{"formula": "Al6P5N", "sg": "No. 157", "case": "carbon replacing phosphorus (CP) (site 1 of 2), 1 in 15", "xc": "r²SCAN", "substitution energy [eV]": 2.2}
{"formula": "Mg2Zn3O5 (100) surface", "sg": "No. 12", "case": "3.4 Å film", "xc": "rigid-ion Morse (force field)", "surface energy σ [J/m²]": 1.3}
{"formula": "SnGeO4", "sg": "I-4m2", "case": "(100) surface, 5.8 Å film", "xc": "HSE06@PBE", "calculated VBM–CBM gap [eV]": 3.0}
{"formula": "Ge2N2O (010) surface", "sg": "No. 36", "case": "5.8 Å film", "xc": "GGA-PBEsol", "surface energy σ [J/m²]": 1.6}
{"formula": "Na2ReBr6", "case": "sheet", "xc": "HSE", "maximum local spin moment [μB]": 2.650}
{"formula": "WAlAs (110) surface", "sg": "No. 107", "case": "7.0 Å film", "xc": "GGA-PBE", "density of states within about 0.2 eV of the Fermi energy [states/eV per atom]": 0.688}
{"formula": "Bi2Te2Se", "case": "neutral bismuth-on-tellurium antisite defect (BiTe) in a sheet, under -1% of biaxial strain in its plane, 35-atom cell", "xc": "GGA-PBEsol", "remark": "doubtful", "total magnetic moment per cell [μB]": 1, "maximum local spin moment [μB]": 0.138}
{"formula": "NbCrN (100) surface", "sg": "No. 129", "case": "7.5 Å film", "xc": "r²SCAN", "remark": "doubtful", "spin polarization ratio near the Fermi energy [%]": 9.55, "maximum local spin moment [μB]": 2.744}
{"formula": "Sb2Se3", "sg": "No. 62", "case": "two-dimensional crystal, 2 layers", "xc": "RPBE+D3(BJ)", "ionization potential [eV]": 5.0, "measured": "Sb2Se3 (orthorhombic, Pbnm setting, Pnma): ionisation energy = 5.13 eV ((100) face, XPS valence band edge and secondary electron cut-off)"}
{"formula": "TiNiAl4", "sg": "No. 38", "xc": "DFT-LDA", "remark": "doubtful: it includes the strain energy of another functional's geometry", "formation energy [eV atom⁻¹]": -0.4}
{"formula": "B20 MnSi", "sg": "P213", "case": "(001) surface, 4.5 Å film", "xc": "DFT-LDA", "calculated VBM–CBM gap [eV]": 0.0, "measured": "bulk MnSi (P213): band gap = 0 eV (a metal, no gap)"}
{"formula": "Pt5TlSi", "sg": "No. 123", "case": "indium replacing thallium (InTl), under +2.25% of biaxial strain in the (001) plane (on the ordered crystal's own axes), 1 in 4", "xc": "GGA-PBEsol", "remark": "doubtful", "density of states within about 0.4 eV of the Fermi energy [states/eV per atom]": 0.458}